First-principles data

formula	space group	case	method	remark	result	experiment
Mo3Al	Immm	(010) surface, 4.4 Å film	SevenNet-l3i5 (machine-learned potential)	-	E$_{surf}$ 2.12 J m-2	-
NiSb2	-	(100) film, about 10 Å thick, with As for the outermost Sb	DFT-PBE	-	average nearest-neighbor distance 2.432 Å; thickness d from the bottommost to the topmost atom 9.361 Å; nearest-neighbor distance between a substituted site and the rest of the film 2.258 Å	-
Cu3Sn	P63/mmc	(0001) surface, 6.4 Å film	DFT-PBEsol	-	E$_{vac}$ − E$_F$ 4.66 eV	-
scheelite-type NaReO$_4$(001) surface	-	11.5 Å thick film	DFT-PBEsol	-	ionization potential 8.01 eV	-
Ca$_2$NI(11$\bar{2}$0) surface	R$\bar{3}$m	7.5 Å thick film	DFT (LDA)	-	E$_{vac}$ − E$_{CBM}$ 2.26 eV	-
Mo4SSeTe6	Pm	-	vdW-DF-cx	doubtful: it includes the strain energy of another functional's geometry	formation energy from the elements -0.37 eV per atom	-
ZnSc2O4	Fd-3m	-	DFT-PBE	-	volume 12.2 A^3/atom	-
Al	Fm-3m	(110) surface, 8.5 Å film	DFT-PBEsol	-	E$_{vac}$ − E$_F$ 3.95 eV	work function 4.28 eV (fcc, (110) face)